Simulation summary

wurtz-stannite Cu2MgSe4Si(010) slab by r²SCAN -> ionization energy 5.12 eV
alpha-SnTe by r²SCAN+rVV10 -> Debye sound velocity 2.04 km s⁻¹, fastest elastic wave speed in any crystal direction 4.13 km s⁻¹, minimum sound velocity over all directions 1.40 km s⁻¹, acoustic impedance Z (polycrystal) 21.1 MRayl, Cahill minimum thermal conductivity κ_min at 300 K 0.39 W/m-K; vs measured: SnTe (Fm-3m): mean speed of sound = 2.066 km/s (polycrystal, 295 K, ultrasonic pulse-echo)
monoclinic copper cadmium indium sulfide (CuCd2InS4) [Cm, No. 8], (11-1) slab by r²SCAN -> γ_surf 0.42 J/m2
tetragonal calcium cadmium selenide (CaCd3Se4) [I-42m, No. 121] by r²SCAN+rVV10 -> calculated density 4.81 g/cc, signed distance to the hull of all other phases (positive above) 105 meV per atom, cohesive energy 3.15 eV atom⁻¹